DFT results

DFT-PBE run on ordered In0.5Ga0.5P [No. 156], Zn on the In site (site 3 of 3), 1 in 9 finished: energy of substitution = 0.31 eV
DFT-r2SCAN run on MgZn2-type ZrRu2, (10-10) face, 4.4 Å film finished: average DOS within approximately ±0.2 eV of the Fermi level = 1.288 states/eV per atom
PW91 run on KAuCl4 [I4/mcm] (remark: doubtful: it includes the strain energy of another functional's geometry) finished: heat of formation = -0.89 eV per atom; vs experiment: KAuCl4 (P21/c): formation enthalpy = -609 kJ/mol (isoperibol solution calorimetry)
PW91 run on HfNbV4 [No. 166] (remark: doubtful) finished: average DOS within approximately ±0.4 eV of the Fermi level = 1.478 states/eV per atom
DFT-PBEsol run on Y2ScAlO6 [P-6m2], neutral H interstitial, 30-atom cell finished: largest displacement of a host atom = 0.082 angstrom
DFT-PBEsol run on ordered W0.5Mo0.5Si2 [No. 74], Ge on the Si site (next to 3 Mo, 5 Si and 2 W), 1 in 24 finished: length of lattice vector a = 4.528 angstrom, b-axis lattice constant = 7.833 angstrom, unit cell dimension c = 9.053 angstrom, mean dopant–neighbour distance over the 10 closest atoms = 2.637 angstrom, relative variation of the volume per atom = 0.478 %
PBE+D3(BJ) run on BiSb3Se2Te4 [No. 8], sheet, 1 layer finished: cleavage energy = 0.43 J/m2
DFT-PBE run on ordered In0.75Ga0.25P [No. 38], Fe on the Ga site, 1 in 4 (remark: doubtful: the moment doesn't fit the electron count, so bands are partly filled on this k-mesh) finished: calculated gap between the highest occupied and lowest unoccupied levels = 0.000 eV
DFT-r2SCAN run on Ti6Ir7Al16 [No. 225], neutral Ti antisite on the Ir site (site 2 of 2), 29-atom cell, from the pure elements finished: energy of formation = 3.89 eV
rSCAN run on InGaO3 [No. 161] (remark: doubtful: it includes the strain energy of another functional's geometry) finished: heat of formation = -1.94 eV per atom
HSE06@PBE run on orthorhombic calcium difluoride, (0 1 0) face, 7.1 Å film finished: CBM depth below vacuum = 1.01 eV
SevenNet-0+D3(BJ) (machine-learned potential) run on ordered In0.75Al0.25N [No. 6], neutral Al antisite on the In site (site 2 of 3), 32-atom cell, from the pure elements finished: energy of formation = -2.97 eV
DFT-PBEsol run on ordered SnGe1.5Si0.5N4 [No. 12], neutral Li interstitial defect, 28-atom cell, from the pure elements finished: energy of formation = 1.38 eV
MACE-MPA-0 (machine-learned potential) run on GeSi2N4 [No. 11], (0 1 0) face, 7.4 Å film finished: surface formation energy = 2.29 J/m2
DFT-PBEsol run on Ni2Cu3 [Immm], (001) surface, 12.7 Å film (remark: doubtful) finished: total magnetic moment per atom = 0.13 μB per atom
PBE+D3(BJ) run on Al2B3As5 [Cm], S substituting for As (site 4 of 5), 1 in 15 finished: calculated gap between the highest occupied and lowest unoccupied levels = 0.000 eV